[r2SCAN + spin-orbit coupling] InGa3N4 (indium gallium nitride) (No. 8): r2SCAN gap with SOC = 1.39 eV [measured: InGa3N4 (alloy, P63mc): band gap 2.55 eV (film, 105 nm, 295 K, optical transmission)]
[r2SCAN + spin-orbit coupling] RbYMgTe3 (rubidium yttrium magnesium telluride) (No. 63): r2SCAN gap with SOC = 1.80 eV
[r2SCAN + spin-orbit coupling] Sr2BiScO6 (strontium bismuth scandium oxide) (No. 148): r2SCAN gap with SOC = 2.75 eV
[r2SCAN + spin-orbit coupling] KCaGeCl5 (No. 15): r2SCAN gap with SOC = 4.00 eV
[r2SCAN + spin-orbit coupling] C13H17NOS (P-1): r2SCAN gap with SOC = 3.10 eV
[r2SCAN + spin-orbit coupling] RbPH2Cl8 (P-1): r2SCAN gap with SOC = 2.36 eV
[r2SCAN + spin-orbit coupling] caesium tetraphenylborate (C24H20BCs) (No. 121): r2SCAN gap with SOC = 4.05 eV
[r2SCAN + spin-orbit coupling] W2MoTe4Se2 (No. 187): r2SCAN gap with SOC = 0.00 eV
[r2SCAN + spin-orbit coupling] Mg4P6N12Te (No. 217): r2SCAN gap with SOC = 5.36 eV
[r2SCAN + spin-orbit coupling] C12H10CdN2O4 (No. 98): r2SCAN gap with SOC = 2.83 eV
[r2SCAN + spin-orbit coupling] Cs3CaZn2F9 (P-3m1): r2SCAN gap with SOC = 5.81 eV
[r2SCAN + spin-orbit coupling] Y2MgPtO6 (yttrium magnesium platinum oxide) (No. 14): r2SCAN gap with SOC = 2.56 eV
[r2SCAN + spin-orbit coupling] ScInSnI6 (scandium indium tin iodide) (No. 149): r2SCAN gap with SOC = 1.65 eV
[r2SCAN + spin-orbit coupling] Cu2Mg3Si4O14 (No. 15): r2SCAN gap with SOC = 0.74 eV
[r2SCAN + spin-orbit coupling] MgSnF6 (R-3): r2SCAN gap with SOC = 6.31 eV
[r2SCAN + spin-orbit coupling] YAgCdF6 (yttrium silver cadmium fluoride) (No. 102): r2SCAN gap with SOC = 2.55 eV